Simulation summary

MGGAC gives Ir8Ge in I4/mmm (+2% biaxial strain in the (110) plane) a density of states within about 0.2 eV of the Fermi energy of 1.159 states/eV per atom.
WC predicts that Fe3Ni in P2/m (+2% uniaxial strain along [100]) has a density of states within about 0.2 eV of the Fermi energy of 1.060 states/eV per atom, a mean Fermi speed of 2.628 10⁵ m/s, a spin polarization near EF of -32.50 % and a maximum atom-resolved spin moment of 2.455 Bohr magnetons.
rVV10 gives C8H8BrNO2 in P21 an electron band mass of 4.18 m_0.
r²SCAN predicts that Ba2AsH in P4/nmm has a mean atomic volume of 29 Å^3/atom.
PBEsol+DMFT predicts that CsCuIrCl6 in P312 has a largest long-lived d-shell local moment in the paramagnetic state of 0.003 Bohr magnetons, a maximum equal-time d-shell moment of 0.104 Bohr magnetons and a quasi-particle mass in units of the bare band mass of 1.000.
PBEsol+D3(BJ) gives CH6BF4N3 in R3m a mean atomic volume of 8 Å^3/atom. When it is measured, the volume is 9.73 Å³/atom (diffraction).
PBEsol gives La3Fe2O7 in I4/mmm a theoretical E_gap of 0.0 eV.
r²SCAN gives SrCu2Se4 in I41/a (+3.6% biaxial strain in the (001) plane) a cell length a of 8.006 angstrom, a lattice parameter c of 11.08 angstrom, a mass density of 4.962 g/cm³, an average nearest-neighbor distance ⟨dNN⟩ of 2.476 angstrom, a minimum first-shell distance around Se of 2.356 angstrom and a d_max from Se to its first coordination shell of 2.451 angstrom.
SCAN gives potassium cobalt fluoride (KCoF3) in P4/mmm a maximum atom-resolved spin moment of 2.752 Bohr magnetons. Experimentally, KCoF3 (P4/mmm) has an ordered moment of 3.33 μB (powder, for Co, neutron diffraction).
HLE17 gives SnNi5 in P-62m a magnetic moment of 0.1 μB per atom.
LDA gives Ti5WRu4 in P4/mmm (remark: doubtful: it includes the strain energy of another functional's geometry) a formation energy of -0.6 eV/atom.
PBEsol predicts that In7P6Sb in R3m has a formation energy of -0.2 eV/atom.